Computed values

We ran LAK on orthorhombic cadmium stannate (remark: doubtful: it includes the strain energy of another functional's geometry) and found that its energy of formation is -1.7 eV/atom. We ran PBEsol on RuRh [Pmmn] (on the lattice of RuPt) and found that its phonon-limited resistivity at 300 K is 12 μΩ cm. We ran LDA on V₂MoSi [Ama2, no. 40] and found that its volume is 13 Å³/atom. We ran r2SCAN+D3(BJ) on Ba3GeS4O [R3m] and found that its mean electronic relative permittivity is 4.338, its long-wavelength refractive index (mean over directions) is 2.083 and its birefringence (extraordinary less ordinary index) is -0.161. We ran r2SCAN on Au₂AsPO₈ [C2, no. 5] (uniaxial [010] strain of +3.6%, laterally clamped) (remark: doubtful: two programs disagree under PBEsol) and found that its mean distance to the nearest neighbour is 1.682 Å, its shortest distance from As to its first shell of neighbours is 1.697 Å and its longest distance from As to its first shell of neighbours is 1.701 Å. When CsRb₃TeHI [Imm2, no. 44] (+4.5% [100]/[010] shear strain) is calculated with r2SCAN, the mean distance to the nearest neighbour is 3.208 Å, the shortest distance from Te to its first shell of neighbours is 3.608 Å and the longest distance from Te to its first shell of neighbours is 4.076 Å. When β-gallium(II) sulfide is calculated with HSE06+D3, the theoretical band gap is 2.5 eV. Experimentally, it has a band gap of 2.53 eV (beta polytype, hexagonal, 300 K, photomodulated reflectance). We ran LDA on Mn₂Fe₂PdNi [P2/m, no. 10] and found that its density of states within about 0.2 eV of the Fermi level is 1.266 states/eV per atom, its spin polarisation near the Fermi level is 1.23 % and its largest spin moment on one atom is 0.137 μB. When SrLa₂HfO₆ [R3, no. 146] is calculated with r2SCAN, the lowest optical phonon at the zone centre (negative if imaginary) is 106.0 cm⁻¹, the mean electronic relative permittivity is 4.032, the long-wavelength refractive index (mean over directions) is 2.008 and the birefringence (extraordinary less ordinary index) is -0.056. We ran PBEsol on SrCaNi₂Zn [Imm2, no. 44] and found that its energy of formation is -0.1 eV/atom. We ran r2SCAN on CrCoSe2 [P-31m] (remark: doubtful) and found that its volume is 17 Å³/atom. We ran HSE06 on TiRu₂RhAl₂ [Cmmm, no. 65] (-1.2% axial strain in the [010] direction) and found that its density of states within about 0.2 eV of the Fermi level is 0.243 states/eV per atom, its energy relative to the unstrained cell is 1.896 meV/atom and its uniaxial stress, positive in tension is -3.722 GPa. We ran PET-MAD-S 1.6 (machine-learned potential) on CuAgCl₂ [P4̄m2, no. 115] (remark: without LO-TO splitting) and found that its top optical phonon is 238 cm-1. We ran AFQMC on ZnHOF [R3m] (started as Cm) and found that its cohesive energy is 3.683 eV/atom. We ran HSE06 on Ge₅Si [I4̄m2, no. 119] (+1.6% isotropic strain within the (001) plane) and found that its theoretical band gap is 0.8 eV. We ran r2SCAN+D3(BJ)+SOC on InGa4PAs4 [Cm] (remark: doubtful: it includes the strain energy of another functional's geometry) and found that its energy of formation is -0.4 eV/atom.